First-principles data

## LiNbO3 [C2/m]
CHGNet 0.3.0+D3(BJ) (machine-learned potential) results
volume: 11.9 Å³ per atom
measured: LiNbO3 (R3c): volume 10.62 Å³/atom (300 K, diffraction)

## GeSi5 [P-3m1]
GFN1-xTB (tight binding) results
volume: 22.4 Å³ per atom

## PbCdSc4 [P-6m2]
SevenNet-0 (machine-learned potential) results
volume: 23.6 Å³ per atom

## fluorite-type SiO2 [Fm-3m]
PBE results
volume: 8.1 Å³ per atom
measured: SiO2 (P3221): volume 12.58 Å³/atom (298 K, diffraction)

## Mn3PdO7 [P2_1/m]
PBE+U results
volume: 11.1 Å³ per atom

## Al4In2NSb5 [P3m1], at 4.5 GPa
LDA results
volume: 25.2 Å³ per atom

## Ga3InAs3Sb [Cm], +1.5% uniaxial strain along [001]
CHGNet 0.3.0 (machine-learned potential) results
volume: 26.7 Å³ per atom

## VNb3O8 [Cmmm]
PBEsol results
volume: 11.3 Å³ per atom

## VNbN2 [P3m1]
PET-MAD-S 1.6 (machine-learned potential) results
volume: 11.8 Å³ per atom

## CdMgBr2I2 [Pmm2]
PBE+D3(BJ) results
volume: 35.7 Å³ per atom

## Ir5FeMg2C2 [P4/mbm]
PBE results
volume: 12.9 Å³ per atom

## Nb2ZrN3 [P-62m]
PET-OMAD-S (machine-learned potential) results
volume: 10.8 Å³ per atom

## Sn2SbNbO6 [Pmm2]
PBEsol results
volume: 14.9 Å³ per atom

## Ni2Cu3Al3 [C2/m], +3% biaxial strain in the (010) plane
PBEsol results
volume: 12.7 Å³ per atom

## VNb3B4 [Pm]
PET-OMat-S (machine-learned potential) results
volume: 11.0 Å³ per atom

## BaLiAs [P-6m2]
MACE-MPA-0 (machine-learned potential) results
volume: 27.6 Å³ per atom